PET-OMAD-S (machine-learned potential) run on SrTiIr (#129) (remark: doubtful: it relaxed to a cell whose proportions differ from the given one's by over 8%) finished: volume = 23.9 Å³ per atom
r2SCAN meta-GGA run on Sc4PSe3 (#221), (111)-plane biaxial strain: -1% finished: volume = 19.7 Å³ per atom
PET-OMat-S (machine-learned potential) run on InGaAlN3 (#156) (remark: without LO-TO splitting) finished: highest zone-center phonon frequency = 740 cm⁻¹
r2SCAN meta-GGA run on Rh2Ni2Mg3In (#69), (100)-plane biaxial strain: +1.5% finished: lowest optical phonon at the zone centre (negative if imaginary) = 71.56 cm⁻¹
HSE06 hybrid DFT run on Ta2AuAl (#35), at the lattice parameters of Ta2AuZn finished: calculated band gap = 0.00 eV
PET-OMat-S+D3(BJ) (machine-learned potential) run on SrCa2S3 (#164) finished: shear modulus (Hill average) = 38.76 GPa, Young's modulus (Hill average) = 95.07 GPa, elastic constant C11 = 105.5 GPa, elastic constant C12 = 28.90 GPa, elastic constant C13 = 38.34 GPa, elastic constant C33 = 99.47 GPa
DFT-LDA run on Ti3S2Se4 (#164) (remark: doubtful: it includes the strain energy of another functional's geometry) finished: formation energy = -1.24 eV per atom
GGA-PBEsol run on SrMgTiPt2 (#119) finished: density of states within about 0.2 eV of the Fermi level = 0.908 states/eV per atom, shear modulus (Hill average) = 28.59 GPa, Young's modulus (Hill average) = 78.00 GPa, elastic constant C11 = 120.7 GPa, elastic constant C12 = 74.76 GPa, elastic constant C13 = 81.61 GPa
SCAN+rVV10 run on Zr3NbC4 (#65) finished: volume = 12.5 Å³ per atom
SevenNet-l3i5+D3(BJ) (machine-learned potential) run on Be4ZnS5 (#160) finished: shear modulus (Hill average) = 44.90 GPa, Young's modulus (Hill average) = 115.6 GPa, elastic constant C11 = 156.5 GPa, elastic constant C12 = 56.93 GPa, elastic constant C13 = 51.78 GPa, elastic constant C33 = 185.0 GPa
r2SCAN meta-GGA run on calcium oxide, uniaxial strain ε = -0.8% along [110] finished: static dielectric constant = 13.9 [observed: unstrained CaO (Fm-3m): static permittivity 11.8 (283 K, dielectric measurement at 2 MHz)]
r2SCAN meta-GGA run on BeCd3S2Te2 (#42) finished: calculated smallest direct gap = 1.258 eV